Simulation summary

Within GGA-PBEsol, Mg2GeSiP4 in I-4, no. 82 is found to have a ΔEf of -0.36 eV/atom.

CaFePdSi2 in I-4m2, no. 119 was studied in GGA-PBEsol, where its ΔEf equals -0.66 eV/atom.

IrCuS4 in P2/m, no. 10 was studied in PET-MAD-S 1.6 (machine-learned potential), where its ΔEf equals -0.34 eV/atom.

Within r2SCAN meta-GGA, EuMgAl3 in I-4m2, no. 119 is found to have a ΔEf of -0.29 eV/atom.

Within GGA-PBEsol, MnP-type rhodium germanide is found to have a ΔEf of -0.59 eV/atom. Experimentally, it has a formation enthalpy of -110 kJ/mol (by direct synthesis calorimetry).

CaMg5Se6 in C2/m, no. 12 was studied in HSE06 hybrid DFT, where its ΔEf equals -1.52 eV/atom.

Within r2SCAN meta-GGA, Pt10CuNi in P2/m, no. 10 is found to have a ΔEf of -0.02 eV/atom.

Within r2SCAN meta-GGA, ZrMnGe in P-62m, no. 189 (remark: doubtful: it includes the strain energy of another functional's geometry) is found to have a ΔEf of -0.69 eV/atom.

Within DFT-LDA, Ru3NiAl6 in Amm2 (remark: doubtful: it includes the strain energy of another functional's geometry) is found to have a ΔEf of -0.63 eV/atom.

Rb5AgO2S in P4/mmm, no. 123 was studied in MACE-MPA-0 (machine-learned potential), where its ΔEf equals -1.00 eV/atom.

Ti2NbN3 in Immm, no. 71 was studied in GGA-PBEsol, where its ΔEf equals -1.72 eV/atom.

BiAs3Te6 in P2_1/m, no. 11 was studied in GGA-PBEsol, where its ΔEf equals -0.02 eV/atom.

Ta3VCo2 in Fmm2, no. 42 was studied in HSE06 hybrid DFT, where its ΔEf equals 0.02 eV/atom.

PtTi7 in Fm-3m, no. 225 was studied in HSE06 hybrid DFT (remark: doubtful: it includes the strain energy of another functional's geometry), where its ΔEf equals -0.13 eV/atom.

K4Au4SnPb in C2, no. 5 was studied in PET-MAD-S 1.6 (machine-learned potential), where its ΔEf equals -0.34 eV/atom.

Within HSE06 hybrid DFT, Ag2ZnGeSe4 in Pmn2_1, no. 31 is found to have a ΔEf of -0.43 eV/atom.